Calculated properties

| compound | space group | method | result | experimental value |
|---|---|---|---|---|
| RbScVF6 | Imma | r2SCAN+rVV10 | total magnetic moment per atom 0.00 Bohr magnetons per atom | - |
| Ni2 Sn1 Y2 | Immm | r²SCAN | formation energy from the elements -0.58 eV/atom | - |
| Be3 N5 Re1 Zn1 | P2$_{1}$ | G0W0@r2SCAN | minimum direct gap from r²SCAN-based G₀W₀ 2.97 eV; energy difference between the lowest direct and fundamental quasiparticle gaps (G₀W₀, r²SCAN starting point) 0.02 eV | - |
| Co1 Cs4 F3 O2 | P4/nmm | r²SCAN | maximum local magnetic moment 2.58 μ_B; spontaneous magnetization 0.00 T; energy change from FM to the most stable non-FM ordering -99 meV per magnetic atom | - |
| α-strontium uranate | - | GGA-PBE | ρ 7.71 g/cm³; atomisation energy per atom 6.58 eV/atom | - |
| Al1 Cu4 F15 K4 | P$\bar{1}$ | r²SCAN | formation energy from the elements -2.62 eV/atom | - |
| H3 Li1 Lu1 | P6$_{3}$/mmc | r²SCAN | formation energy from the elements -0.53 eV/atom | - |
| Ag1 La1 Mg1 | P$\bar{6}$2m | r²SCAN | bulk modulus B 50 GPa | - |
| Mg2NbN3 | P-3m1 | r²SCAN | total magnetic moment per atom 0.00 Bohr magnetons per atom | - |
| CsMn2SbS | I4mm | r2SCAN+rVV10 | total magnetic moment per atom 0.00 Bohr magnetons per atom | - |
| ordered Hg$_{0.5}$Cd$_{0.5}$C$_{2}$N$_{2}$ | P$\bar{4}$3m | r²SCAN | ρ 2.67 g/cm³; energy above the lowest-energy combination of other phases 475 meV/atom; atomisation energy per atom 4.65 eV/atom | - |
| C28P10OCl6 | P3 | r2SCAN+rVV10 | average volume per atom 14.9 A^3/atom | - |
| F6 Li1 Rb2 Sc1 | P6$_{3}$mc | HSE | calculated electronic band gap 9.40 eV | - |
| Pt3 Rb2 Te4 | P6$_{3}$/mmc | r2SCAN+rVV10 | average volume per atom 33.5 A^3/atom | - |
| Ru8 Ta5 Ti3 | Pm$\bar{3}$m | GGA-PBE | formation energy from the elements -0.47 eV/atom | - |
| Sc(OH)2Br | C2/c | r2SCAN+rVV10 | total magnetic moment per atom 0.00 Bohr magnetons per atom | - |
| K1 Sb1 Se3 Th2 | Cc | HSE | calculated smallest direct gap 1.22 eV | - |
| Ca1 Lu1 Ni3 Si5 | Ima2 | GGA-PBE | total magnetic moment per atom 0.00 Bohr magnetons per atom | - |
| Fe2 Ru1 Ta1 | F$\bar{4}$3m | r²SCAN | ρ 11.88 g/cm³; energy above the lowest-energy combination of other phases 66 meV/atom; atomisation energy per atom 6.04 eV/atom; D(E$_{F}$) 0.28 per eV per atom | - |
| full-Heusler ScCo$_{2}$Ga | - | r²SCAN | bulk modulus B 166 GPa | - |
| Co1 Na1 S2 | I4/mcm | r²SCAN | average volume per atom 18.6 A^3/atom | - |
| Pd6HgAl | P4/mmm | r²SCAN | formation energy from the elements -0.40 eV/atom | - |
| thorium triselenide | P2$_{1}$/m | r2SCAN+rVV10 | rigidity modulus 17 GPa; Young's modulus E 43 GPa | - |
| Ca(OH)Br | P63mc | r2SCAN+D3 | average volume per atom 17.0 A^3/atom | - |
| Bi2 I2 O8 Th3 | I4mm | r2SCAN+rVV10 | average volume per atom 18.8 A^3/atom | - |
| B1 Ru4 Si1 Ti2 | P4/mmm | r²SCAN | ρ 8.82 g/cm³; energy above the lowest-energy combination of other phases 204 meV/atom; atomisation energy per atom 6.27 eV/atom; D(E$_{F}$) 0.51 per eV per atom | - |
| sodium orthostannate | P$\bar{1}$ | GGA-PBE | total magnetic moment per atom 0.00 Bohr magnetons per atom | - |
| Ni3 S6 Sc2 | P$\bar{3}$1m | r²SCAN | total magnetic moment per atom 0.00 Bohr magnetons per atom | - |
| Cu2 S1 Se2 Si1 | Cc | HSE | formation energy from the elements -0.48 eV/atom | - |
| Bi1 Cl2 Cu1 S1 | Cmcm | HSE | calculated electronic band gap 1.63 eV | optical gap = 1.25 eV (at an unstated temperature, by diffuse reflectance, on a polycrystalline sample) |
| RbTlCrF4 | I-4m2 | r2SCAN+U | average volume per atom 19.5 A^3/atom | - |
| Ag1 Ba1 In1 P2 | I$\bar{4}$m2 | HSE | calculated smallest direct gap 0.92 eV | - |